When InSbS2 [R3m] is calculated with rVV10, the V/N is 26.6 Å^3/atom. We ran r2SCAN on BaPdC2O6 [R-3m] and found that its formation energy per atom is -1.62 eV per atom. We ran HSE06+D3 on Ge2H6O2Se [Cmcm] and found that its V/N is 14.3 Å^3/atom. When the W-Pt compound WPt5 [P4/mmm] (under 8 GPa) is calculated with OFR2, the D(E) averaged from about 0.2 eV below to about 0.2 eV above E_F is 1.141 states/eV per atom. We ran PBEsol+D3(BJ) on BaBiPO6 [P312] (remark: doubtful) and found that its directional harmonic mean hole mass ⟨1/m_h*⟩⁻¹ is 4.489 m0. We ran PBEsol on α-cristobalite GeO2 [P41212] (-2.4% uniaxial strain along [110]) and found that its energy relative to the unstrained structure is 0.782 meV atom⁻¹ and its axial stress under uniaxial loading (tensile positive) is -0.691 GPa. When TaSe2 [Fmm2] (+2% biaxial strain in the (010) plane) is calculated with HSE06+D3(BJ), the V/N is 21.5 Å^3/atom. Experimentally, unstrained TaSe2 (P63/mmc) has a volume of 21.75 Å³/atom (diffraction). When the iron selenide Fe4Se5 [Cmcm] is calculated with HSE06 (remark: not the ground state; doubtful: the result may owe much to the strain of another method's geometry), the maximum atom-resolved spin moment is 3.172 μ_B. When LiO4Cl [P42/nmc] is calculated with PBEsol (remark: doubtful), the lowest optical phonon frequency at Γ (imaginary shown as negative) is -60.18 1/cm. When Ca3SiO [Pm-3m] is calculated with PBEsol, the V/N is 20.3 Å^3/atom. Experiment gives Ca3SiO (Pnma) a volume of 20.98 Å³/atom (diffraction). We ran r2SCAN+D3(BJ) on the zirconium titanium telluride ZrTiTe4 [P2/m] and found that its V/N is 28.8 Å^3/atom. When Mg3MnO4 [Pmmm] is calculated with HSE06, the formation energy per atom is -2.55 eV per atom.